Crystal; Symmetry; System; Functional; Remark; Result; experiment
RuNiSn4; R-3m; -; PET-OMat-S (machine-learned potential); -; atomic volume 21.3 Å3/atom; -
Y2Zn6Ga; P-3m1; -; PET-MAD-S 1.6 (machine-learned potential); -; incompressibility 73 GPa; -
BaMgBiBr; R-3m; -; GGA-PBEsol; -; incompressibility 30 GPa; -
Rb2HfF6; Fm-3m; -; HSE06+BSE; -; "E_B of the lowest-lying direct exciton 2.942 eV; E_opt (first bright exciton) 6.402 eV; n_BSE(589 nm) 1.476"; -
Cs4SeS5; Cm; -; TM; -; hole eff. mass (directional harmonic avg.) 2.763 m₀; -
NbGa; Cmcm; -; MACE-MPA-0 (machine-learned potential); without LO-TO splitting; ω_max(Γ) 244 1/cm; -
Ni3PtAl8; Pm-3m; -; HSE; -; incompressibility 125 GPa; -
Mg2Rh; I4/mcm; -; GGA-PBEsol; -; incompressibility 67 GPa; -
MnO2; Pnnm; -; r2SCAN+SOC; -; "largest atomic spin magnetic moment 2.684 μ_B; maximum magnitude of the site-projected orbital moment 0.017 μ_B"; MnO2 (rutile, P42/mnm): ordered moment = 2.34 μB (for Mn, neutron scattering)
Fe2Pt3; I4/mmm; same cell size and shape as Fe2Ni3; r²SCAN; -; magnetization M 1.28 μB per atom; -
ordered GaP0.2As0.8; I-4m2; (001) in-plane biaxial strain of +1.6%, no out-of-plane cell relaxation; GGA-PBEsol; -; "strain energy 5.611 meV/atom; average in-plane stress (tensile positive) 2.450 GPa"; -
Zr6AgIn; Pm-3; -; r²SCAN; -; "ρ 7.325 g/cm3; mean NN distance 2.851 angstrom; lattice constant a 5.589 angstrom; avg. NN distance at the Ag site (12 neighbors) 3.116 angstrom"; -
RbSbO2; C2/c; -; r2SCAN+D3(BJ); -; enthalpy of formation -1.67 eV atom⁻¹; -
Zr2As; I4/mmm; P = 16 GPa; SOGGA11; -; mean density of states in a window of roughly ±0.2 eV centred on E_F 0.508 states/eV per atom; -
ordered Ga0.25Al0.75N; R3m; same cell size and shape as InAl3N4; r²SCAN; -; low-frequency dielectric constant 9.4; -
Cd3BAsO3; P63/mmc; -; SevenNet-l3i5 (machine-learned potential); -; lowest zone-centre optic mode frequency (negative when imaginary) -188.2 1/cm; -